Calculated properties

| formula | space group | system | measured | functional | remark | result |
|---|---|---|---|---|---|---|
| SrCaTi2O6 | I-42m | - | - | r²SCAN | doubtful: the cell and its end members may not have kept one structure | mixing energy relative to SrTiO3 and CaTiO3 in the I4/mcm structure 7.898 meV atom⁻¹ |
| TiBr3 | - | sheet | - | revPBE | - | WF 4.65 eV |
| SnGe2(11-20) | P-3m1 | 6.4 Å thick hydrogen-passivated film | - | GGA-PBE | - | ionization potential 4.69 eV |
| K2TaNbO6 | P4mm | - | - | GGA-PBE | - | ΔEf -2.62 eV per atom |
| niobium mononitride | - | (11-20) slab, around 8 Å in thickness | - | r2SCAN+SOC | - | density of states within about 0.2 eV of the Fermi energy 0.391 states/eV per atom |
| MnCoP | Pnma | - | volume 11.68 Å³/atom (diffraction) | SevenNet-l3i5 (machine-learned potential) | - | V/N 11.3 Å³ per atom |
| CsRb3WSeO6 | P3 | - | - | LDA | - | D_calc 4.698 g/cm3; mean nearest-neighbor separation 2.109 Å; unit-cell edge length a 6.390 Å; unit cell dimension c 7.479 Å; average nearest-neighbor distance around Cs (CN = 6) 2.910 Å; average nearest-neighbor distance around Rb (CN = 6) 2.992 Å |
| ordered AlAs0.125P0.875 | P3m1 | - | - | GFN1-xTB (tight binding) | - | bulk modulus K 69 GPa |
| ordered Si0.5Ge0.375Sn0.125 | Pmm2 | - | - | LDA | - | theoretical energy gap between occupied and unoccupied states 0.000 eV |
| ordered Mg0.8Cd0.2Se(11-20) | R3m | 4.3 Å thin film | - | LAK | - | ionization potential 6.59 eV |
| AlBN2 | P3m1 | (11-20) surface, 5.7 Å film | - | LAK | - | E_vac − E_CBM 2.54 eV |
| Ti3Ag | P63/mmc | neutral nitrogen interstitial defect, 24-atom cell, Ag-rich growth conditions | - | LDA | doubtful: it includes the strain energy of another functional's geometry | defect formation enthalpy ΔHf -5.16 eV |
| KRb2Bi | F-43m | - | - | PBE+D3 | doubtful: the gap is so narrow that the bands may be inverted | electron effective mass 0.04 mₑ |
| TaAg(0 0 1) | P4/nmm | 18.1 Å thin film | - | r2SCAN+rVV10 | - | density of states within about 0.2 eV of the Fermi energy 0.950 states/eV per atom |
| rock-salt ZrN | Fm-3m | (001) surface, 18.2 Å film | - | GGA-PBEsol | - | E_surf 1.58 J/m^2 |
| HfWO4(1 0 0) | Cmmm | 13.5 Å thin film | - | GGA-PBEsol | - | mean nearest-neighbor separation 1.968 Å; extent of the slab's atomic coordinates along the surface normal 13.25 Å; minimum atomic pair distance r_min 1.885 Å |